Simulation summary

When tetragonal RuTa (uniaxial [001] strain of +1.5%) is calculated with SCAN, the reflectance at 589 nm is 51.80 %, the refractive index at 589 nm is 4.090, the extinction coefficient at 589 nm is 2.835, the refractive index at 193 nm is 1.822 and the extinction coefficient at 193 nm is 3.247.
When TiTa3Si2C6 (P3m1) is calculated with PET-OMAD-S (machine-learned potential), the energy of formation is 0.00 eV per atom.
We ran SevenNet-0 (machine-learned potential) on GeO3Sn2 (C2/c, no. 15) and found that its energy of formation is -1.04 eV per atom.
When AlFe6Ir (R-3m, no. 166) is calculated with PBEsol (remark: without LO-TO splitting), the top optical phonon is 354 cm⁻¹.
When Hg5Te7Zn2 (R-3m, no. 166) is calculated with r2SCAN (remark: doubtful), the density of states within about 0.4 eV of the Fermi level is 0.467 states/eV per atom.
We ran optB88-vdW+U on C8H12Cl4N4O2V2 (P-1, no. 2) and found that its largest spin moment on one atom is 1.019 μB.
We ran MACE-MPA-0 (machine-learned potential) on CLu4O3 (Cmmm, no. 65) and found that its volume is 13.4 Å³ per atom.
We ran mTASK on Au4Mg3Nb (P4/mmm, no. 123) and found that its density of states within about 0.2 eV of the Fermi level is 0.352 states/eV per atom.
We ran HSE06 on MgHgZn2Te4 (Amm2) (+2% biaxial strain in the (010) plane) and found that its computed band gap is 1.18 eV.
We ran PBEsol on La2Co2SiGeP2 (P21/m) (spins alternating (010) planes) and found that its density of states within about 0.4 eV of the Fermi level is 0.622 states/eV per atom, its largest spin moment on one atom is 0.000 μB and its energy relative to the ferromagnetic start is 0.03 meV per Co atom.
We ran rev-vdW-DF2 on AuH2LiS2 (Pm, no. 6) and found that its mean electron mass is 0.24 electron masses.
When Au3Ti2 (Cmcm, no. 63) is calculated with HSE06, the energy of formation is -0.45 eV per atom.
When HfTe6Ti2 (P-31c, no. 163) is calculated with LDA (remark: doubtful: it includes the strain energy of another functional's geometry), the energy of formation is -0.73 eV per atom.
When PbS3Ti (Pm-3m, no. 221) is calculated with TPSS, the reflectance at 589 nm is 52.28 %, the refractive index at 589 nm is 3.055, the extinction coefficient at 589 nm is 3.027, the refractive index at 193 nm is 0.802 and the extinction coefficient at 193 nm is 1.616.
We ran HSE06+D3 on CTe2 (P42/mnm) and found that its computed smallest direct gap is 2.354 eV and its hole mass (harmonic mean over directions) is 0.657 m_e.
We ran rVV10 on IrTe4Zr (P2/m, no. 10) and found that its bulk modulus is 32 GPa.
When Fe3PtNi2 (P3m1) (on the lattice of Ru3PtNi2) is calculated with PBEsol, the net moment is 1.61 μB per atom.
When ordered ZnSe0.125Te0.875 (Pmm2, no. 25) (shear strain of +3.6% between the [100] and [001] directions) is calculated with r2SCAN, the onset of strong absorption (10 per μm) is 2.811 eV, the reflectance at 589 nm is 26.77 %, the refractive index at 589 nm is 3.139 and the refractive index at 193 nm is 1.762.
When Lu3ScSb4 (Pm-3m) (-1.5% uniaxial strain along [111]) is calculated with rMS-RPBEl, the volume is 27.3 Å³ per atom.
We ran PBEsol+D3(BJ) on C4H12Br4CuN2 (C2/c, no. 15) (external pressure of 3 GPa) and found that its net moment is 0.04 μB per atom.
When Al4Ge2La3 (C2/m, no. 12) is calculated with HSE06, the lowest optical phonon at the zone centre (negative if imaginary) is 75.70 cm⁻¹.
When ordered Cd0.4Hg0.2Zn0.4Te (I-4m2, no. 119) is calculated with AM05, the volume is 32.9 Å³ per atom.
We ran r2SCAN on AgBi2F8 (C2/m, no. 12) (external pressure of 15 GPa) and found that its volume is 11.5 Å³ per atom.
We ran PBEsol on C6H28N6S6Si2 (P-1, no. 2) (remark: doubtful) and found that its hole mass (harmonic mean over directions) is 5.777 m_e.
We ran r2SCAN+rVV10 on C2N2Te3 (Pnma, no. 62) (remark: doubtful) and found that its hole mass (harmonic mean over directions) is 0.805 m_e.
When AsNi2O8Sb (Imm2, no. 44) is calculated with SevenNet-0 (machine-learned potential), the lowest optical phonon at the zone centre (negative if imaginary) is 94.63 cm⁻¹.
We ran optB88-vdW on VSnNbS6 (R3) and found that its net moment is 0.08 μB per atom.
When C2GeSeZr4 (P-6m2, no. 187) is calculated with HSE06, the computed band gap is 0.00 eV.
When MnO8Rh2W (Cmmm, no. 65) is calculated with r2SCAN, the lattice constant a is 6.436 Å, the lattice constant b is 6.462 Å, the lattice constant c is 6.064 Å, the density is 7.540 g/cm³, the mean distance to the nearest neighbour is 1.935 Å and the shortest distance from W to its first shell of neighbours is 1.924 Å.
Measurements on GeMn3 (hexagonal, breathing kagome, P63/mmc) find an ordered moment of 2.2 μB (for Mn, 10 K, polarized neutron diffraction). We ran PBEsol on GeMn3 (Pm-3m, no. 221) (up-up-down spin configuration) and found that its mean Fermi velocity is 2.453 10⁵ m/s, its spin polarisation near the Fermi level is -10.62 % and its largest spin moment on one atom is 2.684 μB.
We ran r2SCAN+D4 on AuK3Na2O2Te (P-4m2, no. 115) (biaxially strained by +1% in the (001) plane) and found that its hole mass (harmonic mean over directions) is 1.568 m_e, its energy relative to the unstrained cell is 0.934 meV/atom and its mean in-plane stress, positive in tension is 0.553 GPa.
When O8SrTiV2 (P-3m1, no. 164) (biaxially strained by +1.2% in the (11-20) plane) is calculated with HSE06, the computed smallest direct gap is 3.775 eV, the energy relative to the unstrained cell is 1.445 meV/atom and the mean in-plane stress, positive in tension is 1.528 GPa.